Computed values

CeZrCSe [P63mc] | GGA-PBE | formation energy: -1.07 eV/atom
ferrous chloride (FeCl2) [I-42d] | r²SCAN+U | density: 2.60 g/cm³ | energy above competing phases: 74 meV/atom; vs experimental value: FeCl2 (hexagonal, R-3m): density 3.16 g/cm³ (298 K)
Li3Hf3N5 (lithium hafnium nitride) [R3m] | r²SCAN | formation energy: -1.52 eV/atom
NaAuO2 [C2/m] | r²SCAN+rVV10 | shear modulus: 34 GPa | Young's modulus: 88 GPa
Li6YSb3 (lithium yttrium antimonide) [R-3m] | r²SCAN+rVV10 | density: 4.21 g/cm³ | energy above competing phases: 4 meV/atom | cohesive energy: 3.12 eV/atom
Gd-Lu-Ga-Al compound GdLuGa2Al4 [P4/mmm] | r²SCAN | largest atomic moment: 7.13 μB | magnetisation: 0.00 T | size of the spin polarisation at Fermi level: 0.0 % | lead of parallel spins over the best other order: -25 meV per magnetic atom
Dy3Cu3Sb4 (dysprosium copper antimonide) [I-43d] | GGA-PBE | volume: 22.0 Å³/atom
RbLuF4 [P21/m] | GGA-PBEsol | net magnetic moment: 0.00 μB/atom
Li2FeF4 (lithium iron fluoride) [C2] | r²SCAN+U | formation energy: -2.84 eV/atom
rhombohedral TaBiBa2O6 | r²SCAN+rVV10 | volume: 15.6 Å³/atom
Zr-Cu compound Zr4Cu3 [R-3m] | r²SCAN | largest atomic moment: 0.50 μB | magnetisation: 0.19 T | size of the spin polarisation at Fermi level: 7 % | lead of parallel spins over the best other order: 4 meV per magnetic atom
beta-sodium manganese dioxide | r²SCAN+U | density: 4.23 g/cm³ | energy above competing phases: -68 meV/atom; vs experimental value: density 4.2 g/cm³ (β)
NaAgTe (sodium silver telluride) [P4/nmm] | HSEsol | volume: 24.9 Å³/atom
DyH2 [Fm-3m] | GGA-PBE | density: 7.76 g/cm³ | energy above competing phases: -24 meV/atom | states at Fermi level: 0.23 per eV per atom; vs experimental value: density 7.76 g/cm³ (fluorite)
sodium yttrium fluoride (NaYF4) [P1] | GGA-PBE | calculated band gap: 7.24 eV
geversite (platinum diantimonide) | r²SCAN | net magnetic moment: 0.00 μB/atom
Ti-Nb compound TiNb2 [P4/mmm] | GGA-PBE | density: 7.29 g/cm³ | energy above competing phases: 50 meV/atom | cohesive energy: 6.37 eV/atom | states at Fermi level: 1.85 per eV per atom
Cs3AuTe (cesium gold telluride) [Cmc21] | GGA-PBE | net magnetic moment: 0.00 μB/atom
La2TeF4 [R-3m] | r²SCAN+rVV10 | density: 6.40 g/cm³ | cohesive energy: 6.02 eV/atom
lanthanum borate (LaBO3) [Pm-3m] | r²SCAN | volume: 9.4 Å³/atom; vs experimental value: LaBO3 (Pnma): volume 12.39 Å³/atom (296 K, diffraction)
Eu4PBr5 [C2/m] | r²SCAN+U, with Eu²⁺ and U = 5 eV | position of the lowest empty 4f level by r2SCAN+U: 9.3 eV | position of the highest filled 4f level by r2SCAN+U: -0.9 eV
LiWF4 (lithium tungsten fluoride) [P2/c] | r²SCAN+U | net magnetic moment: 0.00 μB/atom
Mn5AlTe8 [P3m1] | r²SCAN+rVV10 | formation energy: -0.46 eV/atom
Ba2ZrTiO6 (barium zirconium titanium oxide) [P4mm] | HSE | calculated least direct gap: 4.02 eV | density: 6.12 g/cm³ | energy above competing phases: -1 meV/atom
Na3MgNbO5 (sodium magnesium niobium oxide) [P-1] | r²SCAN | density: 3.97 g/cm³ | energy above competing phases: 84 meV/atom | cohesive energy: 5.02 eV/atom
ScNiB2 (scandium nickel boride) [Pnma] | GGA-PBE | density: 4.99 g/cm³ | energy above competing phases: 87 meV/atom | cohesive energy: 5.95 eV/atom | states at Fermi level: 0.50 per eV per atom
W-Mn-Co compound WMnCo6 [P-6m2] | r²SCAN | largest atomic moment: 3.29 μB | magnetisation: 0.00 T | size of the spin polarisation at Fermi level: 0.0 % | lead of parallel spins over the best other order: -34 meV per magnetic atom
Fe-Co-Ir compound Fe4CoIr3 [P4/mmm] | r²SCAN | formation energy: -0.17 eV/atom
TaFeB [P-62m] | r²SCAN | density: 12.49 g/cm³ | cohesive energy: 6.84 eV/atom | states at Fermi level: 0.475 per eV per atom
Bi2Ra5O9Cl2 [R-3m] | r²SCAN | volume: 23.4 Å³/atom
Sc-Ni-Cu-Al compound Sc3Ni2CuAl3 [P-6] | r²SCAN | bulk modulus: 112 GPa
Ra2CrWO6 (radium chromium tungsten oxide) [C2/m] | r²SCAN+U+rVV10 | formation energy: -2.69 eV/atom